{"formula": "Zr4Ag4AlGa3", "sg": "Imm2", "xc": "HSE06 hybrid DFT", "calculated band gap [eV]": 0.00}
{"formula": "GaB4As4Sb", "sg": "Imm2", "xc": "HISS", "volume [Å³/atom]": 15.9}
{"formula": "In₃Ga₃Al₂P₈ (indium gallium aluminum phosphide)", "sg": "R3m", "xc": "DFT (PBEsol)", "formation energy [eV/atom]": -0.35}
{"formula": "TlGa3Al2As6", "sg": "P3m1", "xc": "HSE06 hybrid DFT", "mean electron effective mass [m_e]": 0.07}
{"formula": "Ta4Ni5Ir3", "sg": "C2/m", "xc": "BEEF-vdW", "formation energy [eV/atom]": -0.32}
{"formula": "ordered In₀.₇₅Ga₀.₂₅As", "sg": "Amm2", "xc": "r²SCAN+D3(BJ)-ATM", "volume [Å³/atom]": 26.7}
{"formula": "Mg₆ZnO₇ (magnesium zinc oxide)", "sg": "R3̄m", "xc": "rigid-ion Morse (force field)", "volume [Å³/atom]": 9.5}
{"formula": "Zn₃Sb₆Se₂S", "sg": "Cm", "xc": "HSE06+D3(BJ)", "volume [Å³/atom]": 26.7}
{"formula": "Mg3ZnZr4Bi4", "sg": "I4mm", "xc": "BEEF-vdW", "formation energy [eV/atom]": -0.31}
{"formula": "Sc-In compound Sc₅In", "sg": "P6̄2m", "xc": "DFT (PBEsol)", "formation energy [eV/atom]": -0.15}
{"formula": "K3P", "sg": "P63/mmc", "xc": "MACE-MPA-0 (machine-learned potential)", "volume [Å³/atom]": 35.3}
{"formula": "CsLiS (cesium lithium sulfide)", "sg": "P6̄m2", "xc": "DFT (PBEsol)", "long-wavelength refractive index (mean over directions)": 2.025, "birefringence (extraordinary less ordinary index)": 0.169}
{"formula": "AlB2-type scandium diboride", "xc": "DFT (PBEsol)", "phonon-limited resistivity at 300 K [μΩ cm]": 7.6, "experiment": "resistivity = 55 μΩ cm (293 K, approximate, read from a figure)"}
{"formula": "B19 TiPt", "sg": "Pmma", "xc": "vdW-DF3-opt1", "volume [Å³/atom]": 15.2, "experiment": "TiPt (Pm-3m): volume = 16.26 Å³/atom (diffraction)"}
{"formula": "In₃AlSbPAs₂", "sg": "Cm", "xc": "r2SCAN meta-GGA", "density [g/cm³]": 5.035, "mean distance to the nearest neighbour [Å]": 2.551, "lattice constant a [Å]": 14.19, "lattice constant b [Å]": 4.283, "lattice constant c [Å]": 7.425, "β of the conventional cell [°]": 99.81}
{"formula": "Ti₃GeO₈", "sg": "P4̄m2", "case": "keeping the Sn₃GeO₈ lattice", "xc": "HSE06 hybrid DFT", "calculated smallest direct gap [eV]": 3.575}
{"formula": "HfV₃S₃Se₅", "sg": "Pm", "xc": "rVV10", "bulk modulus [GPa]": 39}
{"formula": "PtNO₂F₆", "sg": "Cmmm", "case": "at p = 3 GPa", "xc": "r2SCAN meta-GGA", "density of states within about 0.2 eV of the Fermi level [states/eV per atom]": 0.523, "spin polarisation near the Fermi level [%]": -93.70, "largest spin moment on one atom [μB]": 0.412}
{"formula": "ordered AlP₀.₇₅As₀.₂₅", "sg": "P4̄m2", "case": "under uniaxial strain of -1.6% in the [100] direction", "xc": "PET-OMat-S (machine-learned potential)", "volume [Å³/atom]": 21.3}
{"formula": "Y-Co-Ag compound YCo₂Ag", "sg": "P4/mmm", "case": "keeping the ScCo₂Ag lattice", "xc": "MACE-MPA-0 (machine-learned potential)", "lowest optical phonon at the zone centre (negative if imaginary) [cm⁻¹]": 113.0}
{"formula": "Ba₂SrMnReO₈", "sg": "R3m", "xc": "PET-OMat-S (machine-learned potential)", "volume [Å³/atom]": 16.9}
{"formula": "sphalerite zinc monoselenide", "case": "under uniaxial strain of +1.5% in the [111] direction", "xc": "PET-MAD-S 1.6 (machine-learned potential)", "mean lattice thermal conductivity at 300 K [W/(m K)]": 21.02, "lattice thermal conductivity across the c axis at 300 K [W/(m K)]": 20.84, "lattice thermal conductivity along the c axis at 300 K [W/(m K)]": 21.38, "mean lattice thermal conductivity at 300 K with a single isotope of each element [W/(m K)]": 22.42, "experiment": "unstrained ZnSe (F-43m): thermal conductivity = 0.19 W/(cm K), or 19 W/(m K) (298 K); unstrained ZnSe (cubic, F-43m): thermal conductivity = 18 W/(m K) (single crystal)"}
{"formula": "Pb2Ag2SeTeF2", "sg": "P4mm", "xc": "PET-MAD-S 1.6 (machine-learned potential)", "remark": "without LO-TO splitting", "highest zone-center phonon frequency [cm-1]": 241}
{"formula": "Mg4ZnCdSe6", "sg": "C2/m", "xc": "HSE06 hybrid DFT", "transverse speed of sound in a polycrystal [km/s]": 2.713, "elastic Debye temperature [K]": 327.7}
{"formula": "AuIn3As2Te2", "sg": "P-4m2", "xc": "DFT (PBEsol)", "elastic constant C44 [GPa]": 25.62, "Poisson's ratio (Hill average)": 0.341, "longitudinal speed of sound in a polycrystal [km/s]": 3.460, "transverse speed of sound in a polycrystal [km/s]": 1.699, "elastic Debye temperature [K]": 182.0}
{"formula": "Pt-Ag compound PtAg₅", "sg": "P6̄2m", "xc": "EAM (force field)", "volume [Å³/atom]": 16.3}
{"formula": "KLaSi₂O₆", "sg": "Fm3̄m", "xc": "DFT (PBEsol)", "mean electron effective mass [m_e]": 0.33}
{"formula": "ZnCuP2O7", "sg": "P1", "xc": "SevenNet-l3i5 (machine-learned potential)", "shear modulus (Hill average) [GPa]": 36.31, "Young's modulus (Hill average) [GPa]": 94.29, "Poisson's ratio (Hill average)": 0.298, "longitudinal speed of sound in a polycrystal [km/s]": 5.650, "transverse speed of sound in a polycrystal [km/s]": 3.029, "elastic Debye temperature [K]": 445.5}
{"formula": "molybdenum diphosphide", "sg": "C2/m", "case": "at p = 9 GPa", "xc": "SevenNet-l3i5 (machine-learned potential)", "volume [Å³/atom]": 14.1}
{"formula": "TeO3", "sg": "R-3c", "case": "-0.8% uniaxial strain along [0001]", "xc": "GW (G0W0@HSE06)", "calculated smallest direct gap [eV]": 4.000}
{"formula": "La2PdNiSb2", "sg": "P-6m2", "xc": "HISS+SOC", "density of states within about 0.2 eV of the Fermi level [states/eV per atom]": 0.287}
{"formula": "Ba₂Cd₃Ge (barium cadmium germanide)", "sg": "R3̄m", "xc": "PET-MAD-S 1.6 (machine-learned potential)", "formation energy [eV/atom]": -0.38}